Computed values

r²SCAN+rVV10 gives Ta5W4Mo [P4/mmm] a formation energy of -0.12 eV per atom. MS0 predicts that K2TaBr6 [Fm-3m] (-1.2% [110] uniaxial strain) has a density of states within about 0.2 eV of the Fermi level of 0.982 states/eV per atom. PET-OMAD-S+D3(BJ) (machine-learned potential) gives CsYHgSe3 [Cmcm] (under uniaxial strain of +1.5% in the [010] direction, other dimensions fixed) an energy relative to the unstrained cell of 0.727 meV/atom and a uniaxial stress, positive in tension of 0.564 GPa. PBE0 predicts that ScBi3Sb2Se9 [P3m1] has a computed band gap of 1.22 eV. N12 predicts that NbTe4 [P4/mcc] ((100) in-plane biaxial strain of -1.5%) has an energy relative to the unstrained cell of 3.422 meV/atom and a mean in-plane stress, positive in tension of -1.341 GPa. HSE06+D3 predicts that C3H12AlN [R3m] (using the C3H12GaN cell parameters) has a computed smallest direct gap of 6.804 eV. In the lab, unstrained VRh3 (Pm-3m) shows a volume of 13.55 Å³/atom (diffraction). DFT (LDA) predicts that L12 VRh3 ((111) in-plane biaxial strain of +2.4%) has a volume of 13.4 Å³ per atom. DFT-r2SCAN predicts that Ta2Pt [I4/mcm] has a density of states within about 0.2 eV of the Fermi level of 0.628 states/eV per atom.